Calculated properties

compound; space group; measured; method; remark; result
IrCu17P9(301); I-4m2, no. 119; -; r2SCAN; -; surface energy γ 0.82 J/m^2
Ba2PdGe3; P6/mmm, no. 191; -; r2SCAN; -; "G 30 GPa; Young's modulus (Y) 76 GPa"
Cs11InNb4Te4S12; P1, no. 1; -; HSE06; -; calculated Eg 2.34 eV
KGa2Mo6N9; P-6m2, no. 187; -; r2SCAN; -; bulk modulus K 241 GPa
KAg2VO4; I-42m, no. 121; -; r2SCAN+rVV10; -; "density 5.17 g cm⁻³; cohesion energy 4.59 eV per atom"
K2Sc12Ge3PS11; P1, no. 1; -; r2SCAN; -; E_form -1.84 eV per atom
Hf2Os3Al2; I4/mmm, no. 139; -; r2SCAN; -; "density 14.81 g cm⁻³; energy above the convex hull of competing phases -26 meV per atom; cohesion energy 7.06 eV per atom; DOS at EF 0.03 per eV per atom"
KNa3Ga4Te8; P21, no. 4; -; r2SCAN+rVV10; -; E_form -0.71 eV per atom
MgZn3O4; Pmc21, no. 26; -; the study of doping limits (r2SCAN+rVV10, against HSE06's band edges); -; "p-type Fermi-level pinning energy above the valence-band maximum -0.05 eV; upper limit of the Fermi level under n-type doping, measured down from the CBM -1.51 eV"
aluminum antimonate; I41md, no. 109; -; HSE06; -; calculated smallest direct band-gap energy Eg,dir 3.52 eV
Mg8Hg4Ti8O11; R-3m, no. 166; -; r2SCAN; -; "density 6.73 g cm⁻³; energy above the convex hull of competing phases 48 meV per atom; cohesion energy 4.80 eV per atom; DOS at EF 0.24 per eV per atom"
Li32ScHf15N31; Cm, no. 8; -; HSE06; -; calculated Eg 1.88 eV
Y2Sc2SnSiO; C2/m; -; r2SCAN; -; "G 57 GPa; Young's modulus (Y) 141 GPa"
Li2CdSnTe4; Pmn21; -; r2SCAN+rVV10; -; "density 4.82 g cm⁻³; energy above the convex hull of competing phases 4 meV per atom; cohesion energy 2.90 eV per atom"
3R-tantalum disulfide; R3m, no. 160; TaS2 (phase not stated): formation enthalpy = -84.6 kcal/mol (298 K); vdW-DF-cx; -; E_form -1.13 eV per atom
titanium monosilicide(001); Pnma, no. 62; -; r2SCAN; -; E_vac − EF 4.03 eV
ZnIn2SnN4; Pmn21, no. 31; -; r2SCAN; -; total magnetic moment per atom 0.00 μB per atom
Ca2Al6O11(001); Pnnm, no. 58; -; r2SCAN; may be polar; surface energy γ 1.77 J/m^2
BiTh3N3; C2/m, no. 12; -; HSE06; -; calculated Eg 0.97 eV
Hf5Si3(10-11); P63/mcm, no. 193; -; r2SCAN; -; E_vac − EF 3.63 eV
HoPaO4; R-3m; -; r2SCAN; 4f moments left out; total magnetic moment per atom 0.00 μB per atom
Ca3Pd12Ag; Im-3m; -; r2SCAN; -; E_form -0.38 eV per atom
SrTi4Zn; P-3m1, no. 164; -; r2SCAN+rVV10; -; average volume per atom 23.2 Å^3/atom
TaNbC2(100); I41/amd, no. 141; -; r2SCAN; -; surface energy γ 1.64 J/m^2
Ba3Sr4O7; Immm, no. 71; -; r2SCAN; -; "G 46 GPa; Young's modulus (Y) 116 GPa"
ScAg3; I4/mmm; -; r2SCAN; -; total magnetic moment per atom 0.00 μB per atom
RbGaSi2S6; P1, no. 1; -; r2SCAN; -; bulk modulus K 27 GPa
arsenic trisulfide; P63cm, no. 185; As2S3 (phase not stated): smallest direct gap = 2.8 eV (single crystal, absorption); HSE06; -; calculated smallest direct band-gap energy Eg,dir 2.82 eV
Zn3P2S8; P-4n2, no. 118; band gap = 3.12 eV (optical); HSE06; -; calculated smallest direct band-gap energy Eg,dir 3.46 eV
Li7Ti12CuB32Cl; R3m, no. 160; -; r2SCAN; -; E_form -0.88 eV per atom
Tl2HfO3; P21, no. 4; -; r2SCAN+rVV10; -; bulk modulus K 32 GPa
Ag2MgGeS4(110); I-4, no. 82; -; r2SCAN; -; surface energy γ 0.62 J/m^2